First-principles data

DFT-HSE06 predicts that Ge2TeSe in R3m has a theoretical smallest direct band-gap energy Eg,dir of 0.90 eV.
DFT-HSE06 gives KB5O7(OH)2 in P2_1/c a theoretical smallest direct band-gap energy Eg,dir of 8.04 eV.
DFT-PBE predicts that CaAl2Se4 in I-4 has a theoretical smallest direct band-gap energy Eg,dir of 2.98 eV.
DFT-HSE06 predicts that KLuP2S6 in P21 has a theoretical smallest direct band-gap energy Eg,dir of 3.76 eV.
DFT-HSE06 predicts that InO(OH) in Pmn2_1 has a theoretical smallest direct band-gap energy Eg,dir of 3.55 eV, a D_calc of 6.12 g/cm^3 and a formation energy with respect to competing phases of 6 meV per atom. Measurements on it find an optical gap of 3.7 eV (at an unstated temperature, by diffuse reflectance, on a powder) and a density of 6.25 g/cm³ (X-ray density).
DFT-HSE06 gives Ba2CaOsO6 in Fm-3m a theoretical smallest direct band-gap energy Eg,dir of 1.19 eV.
HSEsol gives Cs2Zn3TeS3 in P2_1/c a theoretical smallest direct band-gap energy Eg,dir of 3.53 eV, a theoretical band gap in the presence of spin-orbit coupling of 3.40 eV, a D_calc of 4.61 g/cm^3 and a formation energy with respect to competing phases of 30 meV per atom.
DFT-r2SCAN predicts that K2ReF6 in Fm-3m has a theoretical smallest direct band-gap energy Eg,dir of 2.66 eV.
DFT-HSE06 gives LiAg3VO4 in C2/m a theoretical smallest direct band-gap energy Eg,dir of 2.24 eV.
HSEsol predicts that Cs2CaI2Br2 in I4/mmm has a theoretical smallest direct band-gap energy Eg,dir of 5.17 eV, a theoretical band gap in the presence of spin-orbit coupling of 4.84 eV, a D_calc of 3.95 g/cm^3 and a formation energy with respect to competing phases of -7 meV per atom.
DFT-r2SCAN predicts that MnSiN2 in I-42d has a theoretical smallest direct band-gap energy Eg,dir of 2.06 eV.
DFT-HSE06 gives Ba(ClO3)2 in Fdd2 a theoretical smallest direct band-gap energy Eg,dir of 7.24 eV.
DFT-HSE06 predicts that CdInGaTe4 in I-4 has a theoretical smallest direct band-gap energy Eg,dir of 1.83 eV.
r²SCANh predicts that LiAsO3 in Pnma has a theoretical smallest direct band-gap energy Eg,dir of 4.31 eV and a D_calc of 4.83 g/cm^3. Experiment gives LiAsO3 (C2/c) a density of 3.66 g/cm³ (single crystal, pycnometry).
PBE0 predicts that K2TlCl3 in Cmmm has a theoretical smallest direct band-gap energy Eg,dir of 5.68 eV and a D_calc of 3.83 g/cm^3.
DFT-HSE06 predicts that ZnFeS2 in P3m1 has a theoretical smallest direct band-gap energy Eg,dir of 3.00 eV.